First-principles data

K2CuGa3Se6 in C2/c
functional: r2SCAN+D3
average volume per atom: 25.7 Å³/atom
observed: volume 26.18 Å³/atom (293 K, diffraction)

Bi4Pd3Ce3 in I-43d
functional: MS2
net magnetization: 0.00 μB/atom

potassium blue bronze (Mo10K3O30)
functional: GGA-PBE
net magnetization: 0.00 μB/atom

Hg3Cs2I8 in Cm
functional: GGA-PBE
remark: it relaxed far from the starting structure
computed band gap: 1.80 eV

aluminum oxychloride in Pmmn
functional: r2SCANh
computed minimum vertical gap between the valence and conduction bands: 7.71 eV

defect stannite In2HgTe4
functional: vdW-DF2
lattice parameter a: 6.514 Å
c-axis lattice parameter: 13.321 Å
observed: a = 6.186, c = 12.37 Å (defect stannite)

xenotime YPO4 in I41/amd
functional: GGA-PBE
lattice parameter a: 6.976 Å
c-axis lattice parameter: 6.055 Å
observed: a = 6.895, c = 6.028 Å (xenotime)

monoclinic Ni3Ta
functional: GGA-PBE
spin moment per Ni atom: 0.00 Bohr magnetons

B1 potassium iodide
functional: r2SCAN+D3
average volume per atom: 43.2 Å³/atom
observed: volume 43.78 Å³/atom (diffraction)

rhombohedral bismuth selenide
functional: r2SCAN+D3
bulk modulus B: 33 GPa
observed: bulk modulus 53 GPa (rhombohedral tetradymite, 300 K, high-pressure powder XRD)

B2 AgSc
functional: vdW-DF2
lattice parameter a: 3.507 Å
observed: a = 3.412 Å (diffraction)

covellite copper(II) sulfide in P6_3/mmc
functional: optB86b-vdW
remark: without LO-TO splitting
highest-frequency Γ mode without LO–TO splitting: 431 cm^-1
observed: CuS (P63/mmc): highest zone-centre phonon 475 cm⁻¹ (film, Raman spectroscopy)

Na2Ti2Sb2O in I4/mmm
functional: vdW-DF-cx
spin moment per Ti atom: 0.00 Bohr magnetons

Ag7AsS6 in P2_13, r2SCAN-optimized structure
functional: CAM-B3LYP
computed minimum vertical gap between the valence and conduction bands: 4.17 eV

Bi2SrO6 in P-31m
functional: vdW-DF2
lattice parameter a: 5.778 Å
c-axis lattice parameter: 5.405 Å
observed: a = 5.541, c = 5.34 Å (diffraction)

diamond cubic silicon in Fd-3m
functional: vdW-DF2
average volume per atom: 21.2 Å³/atom
observed: volume 20.02 Å³/atom (298 K, diffraction)

chromium(III) fluoride in R-3c
functional: RPBE
average volume per atom: 13.4 Å³/atom

GdNi in Cmcm
functional: HSE06+D3
ΔH_f: -0.37 eV/atom
observed: formation enthalpy -60 kJ/mol (298 K, high temperature calorimetry)

Mn2SiO4 in Pnma
functional: PBE+D3
remark: D3 may have made this false
average volume per atom: 11.5 Å³/atom
observed: volume 11.62 Å³/atom (diffraction)

LaAu in Pnma
functional: PBE0
average volume per atom: 27.9 Å³/atom

scandium chloride in R-3
functional: BEEF-vdW
ΔH_f: -2.29 eV/atom
observed: formation enthalpy -220.8 kcal/mol (298 K)

B19 PtTi
functional: vdW-DF2
net magnetization: 0.00 μB/atom

orthorhombic gadolinium aluminate
functional: PBE0
lattice parameter a: 5.313 Å
unit-cell edge length b: 7.437 Å
c-axis lattice parameter: 5.238 Å
observed: a = 5.29, b = 7.44, c = 5.25 Å (powder XRD, on the paper's own axes)

Cs2CdGe3S8 in P212121
functional: r2SCAN+D4
computed band gap: 2.75 eV
observed: band gap 3.38 eV (orthorhombic)

chalcopyrite silver indium sulfide in I-42d
functional: PBE0
lattice parameter a: 5.911 Å
c-axis lattice parameter: 11.340 Å
observed: a = 5.828, c = 11.19 Å (chalcopyrite, 298 K, low-temperature form)

rock salt magnesium sulfide
functional: vdW-DF3-opt2
remark: without LO-TO splitting
highest-frequency Γ mode without LO–TO splitting: 237 cm^-1
observed: highest zone-centre phonon 240 cm⁻¹ (infrared spectroscopy)

AlB2-type manganese diboride in P6/mmm
functional: GGA-PBE
remark: in its own antiferromagnetic order
net magnetization: 0.00 μB/atom
observed: saturation moment per atom 0.0833 μB (AlB2 type, bulk magnetic measurements)

palladium(II) selenide in P4_2/mbc
functional: r2SCAN-L
lattice parameter a: 11.767 Å
c-axis lattice parameter: 7.105 Å
observed: a = 11.565, c = 6.998 Å

alpha-chromium
functional: OFR2
elastic stiffness c33: 414 GPa
elastic stiffness c44: 108 GPa
elastic stiffness c66: 108 GPa
observed: C44 100.8 GPa (bcc, single crystal, 298 K, adiabatic)

BiPS4 in Ibca, on the r2SCAN+rVV10 structure
functional: G₀W₀@r2SCAN
computed minimum vertical gap between the valence and conduction bands: 2.50 eV

eitelite Na2MgC2O6
functional: BEEF-vdW
elastic stiffness c33: 90.6 GPa
elastic stiffness c44: 19.6 GPa
elastic stiffness c66: 60.9 GPa

Ga2EuSe4 in Fddd
functional: r2SCAN+D4
spin moment per Eu atom: 6.90 Bohr magnetons